DFT results

LDA gives WMo2Se6 (Cm, no. 8) (at 1.5 GPa) a calculated minimum direct band gap of 1.120 eV.
DSH gives Cs2ThSnS4 (P2/m) a calculated minimum direct band gap of 2.663 eV.
GW (G0W0 from r²SCAN) gives CsPbBr3 (cesium lead bromide) (R-3c, no. 167) (-1.5% biaxial strain in the (0001) plane) a calculated minimum direct band gap of 3.310 eV.
BLYP gives Al3GaP3As (R3m, no. 160) a calculated minimum direct band gap of 1.739 eV.
r²SCAN predicts that ZnCsSbCl6 (P312, no. 149) has a calculated minimum direct band gap of 3.771 eV.
PBEsol gives Al3InPAs3 (P3m1, no. 156) a calculated minimum direct band gap of 1.070 eV.
LDA gives InScS2 (P63/mmc, no. 194) a calculated minimum direct band gap of 1.322 eV.
r²SCAN predicts that CdAg2GeSe2S2 (P1, no. 1) has a calculated minimum direct band gap of 0.929 eV.
As measured, unstrained V2O5 (Pmmn) has a smallest direct gap of 2.3 eV (powder, diffuse reflectance). PBE0 predicts that alpha-vanadium(V) oxide (-1% biaxial strain in the (001) plane) has a calculated minimum direct band gap of 4.591 eV.
GW (G0W0 from PBE) gives HgRb2Se2 (I4/mmm, no. 139) (on the lattice of K2HgSe2) a calculated minimum direct band gap of 3.337 eV.
LDA gives In4RbI5 (I4/m, no. 87) (+2.25% biaxial strain in the (001) plane, other dimensions held) a calculated minimum direct band gap of 1.377 eV.
HSE06 gives CaB2SiO6 (R-3) a calculated minimum direct band gap of 8.018 eV.
When unstrained CdGeAs2 (chalcopyrite, I-42d) is measured, the band gap is 0.53 eV (298 K). r²SCAN predicts that chalcopyrite cadmium germanium arsenide (+3.6% shear strain between [001] and [110]) (remark: doubtful: the gap is so narrow that the bands may be crossed or inverted) has a calculated minimum direct band gap of 0.061 eV.
Measurements on unstrained Cu2ZnSnSe4 (kesterite, I-4) find a band gap of 1.05 eV (direct, at zone centre, diffuse reflectance and transmission). HSE06 gives kesterite Cu2ZnSnSe4 (I-4) (-3% uniaxial strain along [001], other dimensions held) a calculated minimum direct band gap of 0.804 eV.
PBEsol predicts that In2Cd2Zn3S8 (F222, no. 22) (-3.6% biaxial strain in the (001) plane) has a calculated minimum direct band gap of 1.225 eV.
HISS predicts that Zr3Pb4O10 (I4/mmm, no. 139) (on the lattice of Ba4Zr3O10) has a calculated minimum direct band gap of 3.576 eV.
evGW0@r²SCAN gives MgZn3SeTe3 (R3m) a calculated minimum direct band gap of 2.754 eV.
r²SCAN+D3(BJ) gives GaBNAs (P-6m2) (+0.5% biaxial strain in the (0001) plane) a calculated minimum direct band gap of 0.500 eV.
In the lab, In0.25Ga0.75N (alloy, wurtzite, P63mc) shows a band gap of 2.71 eV (film, spectroscopic ellipsometry). rVV10 predicts that Ga3InN4 (R3m, no. 160) (+2.25% shear strain between [1-100] and [11-20]) has a calculated minimum direct band gap of 0.469 eV.
Experiment gives unstrained Ga2S3 (Cc) a band gap of 2.8 eV. LDA gives Ga2S3 (gallium(III) sulfide) (Imm2, no. 44) (+1% biaxial strain in the (001) plane) a calculated minimum direct band gap of 1.361 eV.
HSE06 predicts that Sc2S2O6ClF (Pm, no. 6) (on the lattice of Sc2Se2O6ClF) has a calculated minimum direct band gap of 5.299 eV.
Measurements on unstrained MnP4 (monoclinic 8-layer (8L), C2/c) find a band gap of 0.28 eV (single crystal, thermal gap, twice the resistivity activation energy, resistivity vs temperature). rev-vdW-DF2 predicts that 2-manganese tetraphosphide (+1% biaxial strain in the (010) plane) has a calculated minimum direct band gap of 0.656 eV.
r²SCAN gives ZnCd3Se3Te (Cm, no. 8) (at 4.5 GPa) a calculated minimum direct band gap of 1.080 eV.
HSE06 gives Al2SrSe4 (I422, no. 97) (on the lattice of CaAl2Se4) a calculated minimum direct band gap of 4.210 eV.